| Crystal | Symmetry | Case | lab value | Theory | Remark | Result |
|---|---|---|---|---|---|---|
| Ni₅Ge | No. 12 | - | - | vdW-DF2 | - | net moment 0.12 μB/atom |
| BiCrCl₆ | No. 5 | on the lattice of BiCrBr6 | - | DFT-HSE06 | doubtful | hole mass (harmonic mean over directions) 7.470 m_e |
| ordered Ba₀.₅Ca₁.₅Pd₃Cu | No. 160 | - | - | DFT-r2SCAN | - | density 7.469 g/cm³; mean distance to the nearest neighbour 2.770 Å; lattice constant a 5.582 Å; lattice constant c 25.29 Å; mean distance from the Pd site to its 12 nearest neighbours 2.957 Å |
| Hf₅Fe₄Al | No. 123 | - | - | MACE-MPA-0 (machine-learned potential) | - | bulk modulus 131 GPa |
| CsKNaSb | No. 164 | - | - | DFT (LDA) | - | volume 37.7 Å³/atom |
| ZrNbSi₂Bi₂ | No. 99 | +2.4% uniaxial strain along [001], other dimensions held | - | vdW-DF-cx | doubtful | density of states within about 0.2 eV of the Fermi level 0.315 states/eV per atom |
| Ti₂Co₃Al₃ | No. 99 | - | - | GAM | - | volume 13.2 Å³/atom |
| Hg₂Zn₅S₅Se₂ | No. 160 | -0.8% biaxial strain in the (0001) plane | - | DFT-PBEsol | - | mean electron mass 0.09 m_e |
| Sr₆Ca₆SnSi₅ | No. 174 | +1.5% biaxial strain in the (0001) plane, other dimensions held | - | DFT-r2SCAN | doubtful: the gap is so narrow that the bands may be crossed or inverted | theoretical band gap 0.04 eV |
| GeTiO3 | Pm-3m | - | - | DFT-r2SCAN | - | onset of strong absorption (10 per μm) 3.177 eV; reflectance at 589 nm 27.90 %; refractive index at 589 nm 3.239; extinction coefficient at 589 nm 0.000; refractive index at 193 nm 1.893; extinction coefficient at 193 nm 2.497 |
| Ba₂YNbO₆ | No. 225 | +2.4% biaxial strain in the (001) plane, other dimensions held | - | DFT-PBEsol | - | energy relative to the unstrained cell 17.46 meV/atom; mean in-plane stress, positive in tension 7.687 GPa |
| Co₂C | No. 162 | - | Co2C (Pnnm): volume 9.38 Å³/atom (diffraction) | PET-OMat-S (machine-learned potential) | - | volume 9.1 Å³/atom |
| ordered Mo₃Sn₀.₅Si₀.₅ | No. 123 | - | - | DFT-HSE06 | - | density of states within about 0.2 eV of the Fermi level 0.565 states/eV per atom; shear modulus (Hill average) 73.37 GPa; Young's modulus (Hill average) 200.2 GPa; elastic constant C11 353.9 GPa; elastic constant C12 182.6 GPa; elastic constant C13 207.0 GPa |
| Zr8Cr | I4/mmm | - | - | DFT-PBEsol | - | energy of formation 0.12 eV/atom |
| orthorhombic MnCoSi | No. 62 | +2% uniaxial strain along [010], other dimensions held | unstrained MnCoSi (Pnma): ordered moment 2.2 μB (powder, for Mn, neutron diffraction) | DFT-r2SCAN | - | density of states within about 0.4 eV of the Fermi level 0.290 states/eV per atom; spin polarisation near the Fermi level 7.52 %; largest spin moment on one atom 3.466 μB; energy relative to the unstrained cell 3.836 meV/atom; uniaxial stress, positive in tension 5.304 GPa |
| NbCo₃ | No. 139 | at 4.5 GPa | - | DFT-PBEsol | - | change in volume -1.829 % |
| C₂H₈FN₄O₄P | No. 9 | -1.5% uniaxial strain along [001] | unstrained C2H8FN4O4P (Cc): volume 9.40 Å³/atom (120 K, diffraction) | HSE06+D3 | - | volume 9.2 Å³/atom |
| YRh₂Zn₃ | No. 191 | - | - | PET-OMAD-S (machine-learned potential) | - | elastic constant C44 61.47 GPa; Poisson's ratio (Hill average) 0.326; longitudinal speed of sound in a polycrystal 4.858 km/s; transverse speed of sound in a polycrystal 2.469 km/s; elastic Debye temperature 326.2 K |
| Sn₂GeC₅ | No. 44 | - | - | DFT-r2SCAN | - | volume 13.8 Å³/atom |
| C₄H₆N₂Te₂Pb | No. 59 | at 1 GPa | - | DFT (LDA) | - | theoretical band gap 1.38 eV |
| La₃LuSc₂O₉ | No. 156 | -2% biaxial strain in the (0001) plane | - | SevenNet-0 (machine-learned potential) | - | volume 13.9 Å³/atom |
| ordered MoS₀.₅Te₁.₅ | No. 187 | P3m1 order with 12% unlike pairs | - | DFT-HSE06 | doubtful: it includes the strain energy of another functional's geometry | energy relative to the P3m1 order with 22% unlike pairs 11.86 meV/atom |
| YAsTe | No. 62 | - | - | TASK | - | theoretical band gap 0.00 eV |
| C₃H₉ClSn | No. 11 | - | - | HSE06+D3 | - | volume 12.1 Å³/atom |
| PtLi₇ | No. 225 | - | - | MS-B86bl | doubtful: the k-mesh, or the interpolation on it, may be too coarse | density of states within about 0.2 eV of the Fermi level 0.345 states/eV per atom |
| InAl3N2As2 | Cm | - | - | MACE-MPA-0 (machine-learned potential) | doubtful: it relaxed to a cell whose proportions differ from the given one's by over 8% | bulk modulus 99 GPa |
| Rb3TcO4 | I-42m | +2% uniaxial strain along [100], other dimensions held | - | DFT-PBEsol | doubtful | hole mass (harmonic mean over directions) 5.151 m_e |
| Sn₂AsTeSe₃ | No. 5 | - | - | DFT-r2SCAN | - | volume 28.8 Å³/atom |
| TiHf₅NiPt | No. 25 | - | - | DFT-HSE06 | - | density of states within about 0.2 eV of the Fermi level 0.870 states/eV per atom |
| Fe₂Pd₃Pt₂Ni | No. 38 | -4.5% uniaxial strain along [010] | - | SOGGA | - | density of states within about 0.2 eV of the Fermi level 1.010 states/eV per atom; spin polarisation near the Fermi level -34.19 %; largest spin moment on one atom 2.879 μB; uniaxial stress, positive in tension -16.55 GPa |
| Hf5Al2N3 | R-3m | - | - | DFT-PBEsol | without LO-TO splitting | top optical phonon 551 cm-1 |
| alpha-PbO₂ | - | at 6 GPa | - | DFT-HSE06 | - | theoretical smallest direct gap 0.461 eV |